First-principles data

Compound	Space group	Case	Theory	Remark	Result	experimental value
Ge2SbAlSe5	P3m1	-0.8% biaxial strain in the (0001) plane	rev-vdW-DF2	-	volume 23 Å³ per atom	-
wurtzite CdTe	P6_3mc	-	GW (G₀W₀@PBE)	-	calculated smallest direct gap 1.447 eV	CdTe (wurtzite, P63mc): band gap 1.53 eV (nanostructure, micro-photoluminescence)
GeSiO4	P-3m1	-	PBEsol+U	-	mean electron mass 0.51 electron masses	-
Al3GaAs4	P-43m	+4.5% biaxial strain in the (111) plane, other dimensions held	PBEsol+D3(BJ)	-	calculated smallest direct gap 0.385 eV	unstrained Ga0.25Al0.75As (alloy, F-43m): smallest direct gap 2.42 eV (300 K, Schottky barrier photoresponse)
WMoS2Se2	P-6m2	-	PET-MAD-S 1.6+D3(BJ) (machine-learned potential)	-	volume 19 Å³ per atom	-
Li4Au2GaPb	R3m	-3% biaxial strain in the (10-10) plane	DFT (PBE)	-	calculated band gap 0.0 eV	-
bridgmanite (MgSiO3)	Pnma	-	PBE+D3(BJ)	doubtful: it includes the strain energy of another functional's geometry	energy of formation -2.6 eV per atom	formation enthalpy -1445.1 kJ/mol, or -2.9955 eV/atom (perovskite (orthorhombic), 298 K)
Zn4Te3Se	Pm-3m	-	DFT (PBE)	-	density of states within about 0.2 eV of the Fermi level 0.470 states/eV per atom	-
Bi4AsTe4Cl	C2/m	-1% biaxial strain in the (100) plane	PET-MAD-S 1.6+D3(BJ) (machine-learned potential)	-	volume 32 Å³ per atom	-
Mo2S2SeTe	-	isolated sheet	DFT-LDA	doubtful	ionization potential 5.0 eV	-
Ga3Nb3N8	Pm	+2% biaxial strain in the (100) plane, other dimensions held	DFT (PBE)	-	mean distance to the nearest neighbour 1.946 Å; shortest distance from Ga to its first shell of neighbours 1.925 Å; longest distance from Ga to its first shell of neighbours 2.037 Å	-
Sr3MgPtO6	R-3c	-0.8% uniaxial strain along [1-100]	DFT (PBE)	-	mean transverse strain 0.206 %	-
CdMn3Te4	P-3m1	at 1.5 GPa	MS2	-	net moment 0.6 μB per atom	-
MoSTe	-	isolated sheet, -1% biaxial strain in its plane	HSE06@PBE	-	calculated smallest direct gap 2.087 eV	-
In2Sb2Se3Te3	Cm	-	PBE+D3(BJ)	-	energy of formation -0.3 eV per atom	-
Sn7SSe3Te3	Cm	on the lattice of Pb7SSe3Te3	vdW-DF-cx	doubtful: a control may not isolate what it is meant to, or may not be quite as described	calculated smallest direct gap 0.579 eV	-
ZnHgSeTe	Pmm2	+1% biaxial strain in the (100) plane	DFT (PBE)	-	lowest optical phonon at the zone centre (negative if imaginary) 33.04 cm⁻¹	-
wurtzite AlN	P63mc	-2.4% uniaxial strain along [11-20]	DFT (PBE)	-	hole mass (harmonic mean over directions) 0.747 m_e	-
GeSc2Se2Te2	R3m	-	rVV10	-	volume 27 Å³ per atom	-
MgZnO2	R-3m	-1% uniaxial strain along [0001]	CHGNet 0.3.0 (machine-learned potential)	-	volume 10 Å³ per atom	-
Pb2TiSnO6	I4mm	+1% biaxial strain in the (001) plane	DFT (PBE)	-	hole mass (harmonic mean over directions) 0.738 m_e; energy relative to the unstrained cell 1.411 meV/atom; mean in-plane stress, positive in tension 1.473 GPa	-
Hf3Si3N8	R3	+0.75% uniaxial strain along [0001]	DFT (PBE)	doubtful	hole mass (harmonic mean over directions) 2.113 m_e	-
AlInGa2S6	R3	+1.8% shear strain between [0001] and [1-100]	PBE+D3(BJ)	-	mean electron mass 0.11 electron masses	-
AgCuSnBi	P3m1	-	r2SCAN meta-GGA	-	density 9.241 g/cm³; mean distance to the nearest neighbour 2.711 Å; lattice constant a 4.344 Å; lattice constant c 5.487 Å; mean distance from the Ag site to its 8 nearest neighbours 2.909 Å	-